First-principles data

Within DFT (PBEsol), a neutral Pt vacancy in U2PtC2 (space group I4/mmm) (25-atom cell) is found to have a mean outward relaxation of the nearest neighbours around the defect of 0.169 Å and a maximum atomic displacement in the host lattice of 0.169 Å.
Sc_{i}^0 in CsScS2 (space group R-3m) (28-atom host supercell) was studied in DFT (PBEsol) (remark: doubtful: the moment doesn't fit the electron count, so bands are partly filled on this k-mesh), where its net spin magnetic moment per cell equals 1.222 μB and its maximum site-projected spin moment equals 0.245 μB.
Within PET-OMat-S+D3(BJ) (machine-learned potential), a two-dimensional (2D) nanosheet of ordered WS1.5Te0.5 (space group P2/m) (3 layers thick) is found to have a cleavage energy of 0.6 J m⁻².
Within HSE06 hybrid DFT, the CoTi2Si2(1 0 0) surface (space group P4/mbm) (t_film = 5.9 Å) is found to have a density of states within about 0.2 eV of the Fermi energy of 0.562 states/eV per atom.
Within SevenNet-0 (machine-learned potential), the (10-10) surface of Fe3Al2Ge (space group P63/mmc) (12.6 Å film) is found to have an E_surf of 1.8 J m⁻².
Within DFT (PBEsol), V_{Ni}^0 in PdNi2Se2 (space group C2/m) (40-atom host supercell) is found to have a density of states within about 0.4 eV of the Fermi energy of 0.757 states/eV per atom.
Within r2SCAN meta-GGA, a neutral Ge vacancy (site 11 of 11) in SnGe11 (space group Pm) (24-atom cell) is found to have a mean outward relaxation of the nearest neighbours around the defect of -0.102 Å and a maximum atomic displacement in the host lattice of 0.399 Å.
Mn_{Cd} in CdAs2 (space group I4122) (sublattice concentration 1/16) was studied in r2SCAN meta-GGA, where its unit-cell parameter a equals 8.039 Å, its c equals 4.693 Å, its average nearest-neighbor distance at the 4-coordinate dopant site equals 2.649 Å and its relative variation of the volume per atom equals -0.640 %.
Within HSE06 hybrid DFT, As_{Pd}^0 (12-fold site) in MgPd7As2Te2 (space group I4/mmm) (24-atom host supercell) is found to have a density of states within about 0.4 eV of the Fermi energy of 0.312 states/eV per atom.
Bi_{Sn} (site 2 of 2) in ordered Sn0.25Si0.75 (space group P-4m2) (sublattice concentration 1/6) was studied in PET-OMat-S (machine-learned potential), where its substitution energy E_sub equals 1.0 eV.
Ag6SnSb (space group P-6m2) was studied in DFT (PBEsol), where its transverse elastic wave velocity in the polycrystal equals 1.578 km/s and its Debye characteristic temperature from elastic data equals 201.0 K.
the NbRu3Ge2(1 0 1) surface (space group P4/mmm) (t_film = 8.6 Å) was studied in DFT (PBEsol), where its E_surf equals 2.3 J m⁻².
Se_{O} (site 2 of 2) in MgTa2O6 (space group P42/mnm) (sublattice concentration 1/24) was studied in HSE06 hybrid DFT, where its calculated max. energy gap near E_F equals 3.495 eV and its calculated highest occupied to lowest unoccupied eigenvalue gap equals 3.495 eV. As measured, MgTa2O6 (P42/mnm) has an optical gap of 4.28 eV (at an unstated temperature, from the absorption edge in transmission, on a single crystal).
V_{O}^0 in Li3MoO3F3 (space group R3) (40-atom host supercell) was studied in r2SCAN meta-GGA, where its maximum atomic displacement in the host lattice equals 0.296 Å.
Within HSE06 hybrid DFT, the ordered BeSe0.5Te0.5(1 1 0) surface (space group I-42d) (t_film = 9.5 Å) is found to have a valence band maximum below the vacuum level of 6.1 eV.
The (10-10) surface of Ti3Ni3Ge2Si (space group P-62m) (10.7 Å film) was studied in r2SCAN meta-GGA, where its average nearest-neighbor distance ⟨d_NN⟩ equals 2.432 Å, its slab thickness between the outermost nuclei equals 9.398 Å and its minimum nearest-neighbour distance equals 2.321 Å.